Simulation summary

compound & symmetry & case & experiment & method & remark & result \\
\hline
NaAg2NbS4 & I-42m, No. 121 & - & - & RPBE & doubtful: it includes the strain energy of another functional's geometry & heat of formation -0.62 eV per atom \\
In2NAs & R3m, No. 160 & - & - & PET-OMAD-S (machine-learned potential) & - & average volume per atom 21.3 Å³/atom \\
NbBi & I41md, No. 109 & (001)-plane biaxial strain: -1.6% & - & PBE & - & minimum optical phonon frequency ω_min at the Γ point (imaginary modes negative) 81.11 cm-1 \\
In2WO6 & P42/mnm & +1% biaxial strain in the (001) plane & - & PBE & - & minimum optical phonon frequency ω_min at the Γ point (imaginary modes negative) 56.55 cm-1 \\
hexagonal WN & P-6m2, No. 187 & - & volume 10.23 Å³/atom (diffraction) & r2SCAN & - & average volume per atom 10.3 Å³/atom \\
CrMoN2 & Pmm2, No. 25 & - & - & MACE-MPA-0 (machine-learned potential) & - & average volume per atom 9.1 Å³/atom \\
ordered W0.5Mo0.5O3 & P4cc, No. 103 & (001)-plane biaxial strain: -2.25% & - & PBEsol & - & average volume per atom 13.0 Å³/atom \\
NaBiO2 & P4mm, No. 99 & under 7.5 GPa pressure & NaBiO2 (C2/c) at ambient pressure: volume 15.60 Å³/atom (diffraction) & PBE & - & average volume per atom 13.9 Å³/atom \\
MnBr2 & - & freestanding sheet, strained +1% along both in-plane axes & - & PBEsol & - & net magnetic moment μ 1.67 μB/atom \\
LaFeO3 perovskite & Pnma, No. 62 & - & saturation moment per atom 0.0088 μB (orthorhombic perovskite, single crystal, in a saturating field, weak ferromagnetic moment of canted antiferromagnet) & PBE & not the ground state & net magnetic moment μ 0.66 μB/atom \\
ordered Si0.5Ge0.5 & R-3m, No. 166 & - & - & PBE & - & average volume per atom 22.1 Å³/atom \\
Mg3SeTe2 & P3m1 & - & - & PBEsol & - & average volume per atom 30.8 Å³/atom \\